CdCl2-type CoCl₂ was studied in rVV10, where its lattice constant a equals 3.562 Å, its c equals 17.05 Å, its density ρ equals 3.453 g/cc, its mean nearest-neighbour (NN) spacing equals 2.455 Å and its mean interlayer distance equals 5.683 Å. When it is measured, a = 3.544 Å (CdCl2 type) and the density is 3.36 g/cm³ (hexagonal, 298 K).
Mg₃CdO₄ [Pm] was studied in DFT (PBEsol), where its directional harmonic mean hole mass ⟨1/mh*⟩⁻¹ equals 1.194 m₀, its GH equals 37.40 GPa, its isotropic Young's modulus in the Voigt–Reuss–Hill (VRH) scheme equals 101.3 GPa, its frequency of the highest optical mode at Γ in the computed cell equals 586.0 cm-1, its ν_VRH equals 0.354 and its longitudinal sound speed in the polycrystalline material equals 6.430 km s⁻¹.
Within DFT (PBE), a neutral Si vacancy defect in GeSi₂N₄ [I-42d] (28-atom cell) is found to have a net spin magnetization integrated over the cell of 4 μB and a highest spin magnetic moment among all atomic sites of 0.446 μB.
Within DFT (PBEsol), InTe [I4/mcm] is found to have a lattice constant a of 8.332 Å, a c of 7.051 Å, a density ρ of 6.579 g/cc, a mean nearest-neighbour (NN) spacing of 2.998 Å and an average distance from In to its 4 nearest neighbors of 3.169 Å. Experimentally, it has a = 8.444, c = 7.136 Å (B37) and a density of 6.29 g/cm³ (tetragonal).
A sheet of Al2TaNbTe8 was studied in DFT (PBEsol), where its calculated bandgap energy equals 0.00 eV.
Zn₃LiNaTe₄ [P-43m] was studied in DFT (PBEsol) (remark: doubtful), where its static dielectric constant ε0 equals 11.7.
Within DFT (PBE), a Sn atom occupying a Ge lattice site in GeSi₇ [Pmm2] (1 in 4) (remark: doubtful: it includes the strain energy of another functional's geometry) is found to have a substitutional energy of 0.48 eV.
Within DFT (PBE), the (11-20) Zn₂SSe surface [P3m1] (7.9 Å film) is found to have a γ_surf of 0.30 J m-2.
Within DFT (PBE), the (10-10) anti-NiAs-type NbN surface (5.2 Å film) is found to have a mean nearest-neighbour (NN) spacing of 2.133 Å, a geometric slab thickness excluding atomic radii of 3.785 Å and a smallest interatomic separation of 2.117 Å.
Within PBEsol+U, rock-salt VO is found to have a volume per atom of 8.9 Å³/atom. When VO (Fm-3m) is measured, the volume is 8.57 Å³/atom (diffraction).
Within DFT (PBEsol), Al₃Lu [P6₃/mmc] is found to have an electronic density of states near the Fermi level (within about 0.4 eV) of 0.373 states/eV per atom.
A Br atom occupying a S lattice site (next to 3 Cd and 1 Hg) in HgCdS₂ [P3m1] (5.56% Br) was studied in DFT (PBEsol), where its lattice constant a equals 4.183 Å, its c equals 6.789 Å, its average nearest-neighbor distance at the 4-coordinate dopant site equals 2.891 Å and its relative change in volume per atom equals 2.322 %.